Calculated properties

formula	space group	system	theory	remark	calculated smallest direct gap [eV]	experiment
ordered Hf0.5Zr0.5S2	-	isolated sheet, +3% biaxial strain in its plane	HSE	-	2.328	-
AlGaInO6Sc	R3	+1.5% uniaxial strain along [0001]	GW (G0W0 from PBEsol)	-	5.089	-
Mo4SSe5Te2	P3m1	-0.8% biaxial strain in the (0001) plane	LDA	-	1.141	-
GeSi4	Cm	+1% biaxial strain in the (100) plane, other dimensions held	PBE0@PBE	-	2.160	-
Al4As6Ga3P	Cm	-	GGA-PBE	-	1.173	-
ordered MoSe1.5Te0.5	P3m1	-	GW (G0W0 from PBE)	-	1.448	MoSe1.5Te0.5 (alloy, P63/mmc): optical gap 1.42 eV (1 layer, photoluminescence peak)
KBiHf2O6 (potassium bismuth hafnium oxide)	Amm2	+1.5% biaxial strain in the (100) plane	r²SCAN	-	4.404	-
Bi3GeS7Sb	P3m1	-	rev-vdW-DF2	-	0.485	-
CdCl2 (cadmium(II) chloride)	P42/nmc	-	LDA	-	2.361	CdCl2 (R-3m): band gap 6.4 eV (single crystal, near-normal-incidence reflectance)
ordered Sn0.5Ge0.5Se2	-	isolated sheet, -1.2% biaxial strain in its plane	GGA-PBE	-	0.355	-
γ-indium(II) selenide	R3m	-2% uniaxial strain along [11-20]	PBE+D3	-	0.328	unstrained InSe (rhombohedral, R3m): smallest direct gap 1.35 eV
As2S3 (diarsenic trisulfide)	C2/m	-	HSE	-	1.634	As2S3 (phase not stated): smallest direct gap 2.9 eV (single crystal, 10 K, strong direct-transition edge, optical absorption)
KNaZn2F6	Fm-3m	+3% uniaxial strain along [001]	HSE06@PBE	-	5.765	-
ordered Sc0.5In0.5N	R-3m	+1% biaxial strain in the (11-20) plane	GGA-PBEsol	-	2.395	-
ordered Hf0.5Ti0.5O2	P-4m2	-	HSE	-	3.934	-
ScH2F	P4/mmm	-	GGA-PBE	-	2.201	-
SSeTi	P3m1	on the lattice of HfSSe	r²SCAN	-	0.469	-
Ge2SiN4	Cc	-	HSE06@PBE	-	3.925	-
Mg2SnBr6	-	sheet	r²SCAN+rVV10	-	3.540	-
marshite (cuprous iodide)	-	+1% biaxial strain in the (111) plane	GFN1-xTB (tight binding)	-	2.645	unstrained CuI (sphalerite, F-43m): band gap 2.95 eV (298 K, direct)
gray selenium (Se)	-	+1% uniaxial strain along [0001]	optB88-vdW	-	0.507	unstrained Se (P3221): smallest direct gap 1.95 eV (at an unstated temperature)
K2AgVS4 (potassium silver vanadium sulfide)	Fddd	on the lattice of K2AgVSe4	TPSS	-	1.538	-
ordered ZnS0.5Se0.5	P-4m2	-	HSE03	-	2.622	-
NaNbO3 (sodium niobium oxide)	R3m	-	HSE	-	4.735	NaNbO3 (Pbcm): smallest direct gap 4.45 eV (295 K, spectroscopic ellipsometry)
SrAgSeH	P4/nmm	-	GGA-PBEsol	-	1.142	-
Hf2ZrTiO8 (hafnium zirconium titanium oxide)	Amm2	-	r²SCANh	-	4.100	-
AlAsInSb	P3m1	-	PBE+D3(BJ)	doubtful: the gap is so narrow that the bands may be crossed or inverted	0.073	-
Ba3ZrTi2O9	P4mm	at 5 GPa	PBE0	-	4.099	-
BrCsI2Sn	P4/mmm	+2.4% biaxial strain in the (001) plane, other dimensions held	LDA	doubtful: the gap is so narrow that the bands may be crossed or inverted	0.031	BrCsI2Sn (alloy, Pm-3m): band gap 1.37 eV (film, optical absorption onset)
Cs2SnF6 (cesium hexafluorostannate(IV))	P-3m1	-	LDA	-	5.395	-
LaCuS2 (lanthanum copper sulfide)	P21/c	-1% uniaxial strain along [010]	MS2	-	1.466	-
BiS6Sb3	R3m	-	revPBE+D3(BJ)	-	0.329	-